Simulation summary

According to DFT-r2SCAN, a Se atom occupying a Cl lattice site (Se_Cl) in a sheet of Al1 Cl6 In1 (1 out of 24) (remark: doubtful) has an IP of 7.61 eV. At the HSE12s level, NaCl-type InSe(001) (11.6 Å thick film) shows a computed band-gap energy of 0.00 eV. In the lab, bulk InSe (phase not stated) shows a band gap of 1.3 eV (298 K, direct, bulk). According to r²SCAN+SOC, Pt1 S1 Sn1 (Pca21) (remark: doubtful) has a harmonic mean of the directional hole effective masses of 0.507 m0. At the SG4 level, Ag1 Cu6(110) (Immm) (4.2 Å thick film) shows a work function φ of 4.62 eV. At the DFT-PBEsol level, a Se atom occupying a Te lattice site (Se_Te) in Al1 Te2 Zr6 (P31m) (1 out of 6) shows a substitution energy E_sub of -0.48 eV. At the PET-OMAD-S (machine-learned potential) level, the (010) surface of NbW3Mo6 (P21/m) (8.9 Å film) shows a surface energy per unit area of 3.09 J/m2. At the DFT-r2SCAN level, Al6 Pt2 Ta3 Ti1 (P3m1) shows an optical reflectivity at a wavelength of 589 nm of 49.41 %, a refractive index at 589 nm of 3.482, an imaginary part of the refractive index at 589 nm of 2.728, a refractive index at 193 nm of 2.102 and an imaginary part of the refractive index at 193 nm of 2.377. At the HSE06+D3 level, an ultrathin sheet of Mo2 S5 Se3 Sn2 (Cm) (2L) (remark: doubtful) shows an electron affinity χ of 4.89 eV. At the MS1 level, Ga3PAs2 (P3m1) shows a computed widest band gap in the vicinity of the Fermi level of 1.145 eV and a computed energy gap between occupied and unoccupied states of 1.145 eV. At the DFT-PBEsol level, I4 Li1 Mn1 Na1 (I-4) shows a harmonic mean of the directional hole effective masses of 1.284 m0, a modulus of rigidity (Hill average) of 1.82 GPa, a polycrystalline Young's modulus (Hill) of 5.00 GPa, a single-crystal elastic constant C11 of 8.80 GPa, a single-crystal elastic constant C12 of 4.49 GPa and a single-crystal elastic constant C13 of 6.00 GPa. At the DFT-HSE06 level, a N atom occupying a P lattice site (N_P) (site 1 of 5) in As3 Ga7 In1 P5 (Pm) (1 out of 10) shows a computed widest band gap in the vicinity of the Fermi level of 0.408 eV and a computed energy gap between occupied and unoccupied states of 0.408 eV. At the PBE0 level, Li2 O4 Rb2 Si1 (P-1) shows a computed band-gap energy of 6.50 eV. At the DFT-HSE06 level, a Br atom occupying a B lattice site (Br_B) (site 4 of 4) in β-B3Si (1 out of 48) shows a substitution energy E_sub of 7.45 eV. At the HSE03 level, a Cd atom occupying a Ga lattice site (Cd_Ga) (site 1 of 3) in Au1 Ga4 Pd3 Sr2 (P-4m2) (1 out of 16) shows a D(E) averaged from about 0.4 eV below to about 0.4 eV above EF of 0.431 states/eV per atom. According to HISS, As1 Sc1 Se1(001) (Pnma) (4.5 Å thick film) has an electron affinity χ of 4.94 eV. According to DFT-PBEsol, Ge2 Ir1 Ti2(100) (P4/mnc) (6.4 Å thick film) has a surface energy per unit area of 1.69 J/m2. At the DFT-PBEsol level, a neutral H interstitial in Cd3InAlO6 (R3m) (33-atom cell, from the pure elements) (remark: doubtful) shows a formation energy of -0.34 eV. At the DFT-HSE06 level, the (0001) surface of Zn4Al3 (P63/m) (6.9 Å film) shows a computed band-gap energy of 0.00 eV. According to DFT-PBEsol, Ca2WO5 (C2) (remark: doubtful) has a harmonic mean of the directional hole effective masses of 2.318 m0. According to DFT-r2SCAN, As2 Ti6 Zn1(10-10) (P-62m) (17.8 Å thick film) has a mean nearest-neighbor separation of 2.580 Å, a z_max − z_min of the slab's atomic positions of 16.23 Å and a shortest interatomic distance d_min of 2.484 Å. At the DFT-r2SCAN level, a neutral Ba vacancy (7-fold site) in Ba2AgCu (P-1) (32-atom cell, from the pure elements) shows a formation energy of 1.61 eV. According to DFT-r2SCAN, a Cu atom occupying a Mn lattice site (Cu_Mn) in Cr1 Mn1 Pd6 (P4/mmm) (1 out of 4) has an a of 3.892 Å, a lattice constant c of 7.777 Å, an average nearest-neighbor distance at the 12-coordinate dopant site of 2.740 Å and a volumetric strain based on volume per atom of -0.446 %. According to DFT (LDA), As14 Au2 Te19 (P1) (dopants close together) (remark: doubtful: it includes the strain energy of another functional's geometry) has a defect–defect interaction energy (negative if attractive) of -0.524 eV. According to DFT-r2SCAN, Ru substituting for Zn in ilmenite-type ZnSnO3 (R-3) (1 in 8) has a total spin moment ms of the cell of 0.074 Bohr magnetons and a maximum site-projected spin moment of 0.057 Bohr magnetons. At the DFT-HSE06 level, Cu1 Fr1 O1 (Cmcm) shows an enthalpy of formation of -0.93 eV atom⁻¹. At the DFT-PBEsol level, Au1 Co2 Cu3 Sn6 (P312) shows a D(E) averaged from about 0.4 eV below to about 0.4 eV above EF of 0.539 states/eV per atom, a modulus of rigidity (Hill average) of 42.81 GPa, a polycrystalline Young's modulus (Hill) of 113.5 GPa, a single-crystal elastic constant C11 of 150.8 GPa, a single-crystal elastic constant C12 of 96.52 GPa and a single-crystal elastic constant C13 of 72.22 GPa. According to DFT-HSE06, H substituting for O (site 3 of 4) in CaAl2O4 (P21/m) (12.5% H) has a computed widest band gap in the vicinity of the Fermi level of 5.173 eV, a total spin moment ms of the cell of 1 Bohr magnetons and a maximum site-projected spin moment of 0.129 Bohr magnetons. At the DFT-r2SCAN level, Cr1 Cu1 O2 (Cmcm) shows a maximum site-projected spin moment of 2.555 Bohr magnetons. In the lab, Cr1 Cu1 O2 (R-3m) shows an ordered moment of 2.8 μB (single crystal, for Cr, 5 K, neutron diffraction). According to SOGGA, Cu1 Pt2 Si2 Sr1 (P-3m1) has a D(E) averaged from about 0.4 eV below to about 0.4 eV above EF of 0.351 states/eV per atom. According to TM, a neutral vacancy on the Mg sublattice (V_Mg) (next to 7 Ag and 7 Mg) in Ag3 Mg4 (R-3) (28 atoms per supercell) has a D(E) averaged from about 0.4 eV below to about 0.4 eV above EF of 0.323 states/eV per atom. At the PBEsol+DMFT level, Co3 Ta1 (I4/mmm) shows a highest long-lived on-site d-electron moment in the paramagnetic (PM) phase of 0.431 Bohr magnetons and a quasiparticle mass enhancement of 1.633. At the DFT-r2SCAN level, C3 N4 Si1 (Pm) shows a V/N of 7.5 Å3/atom.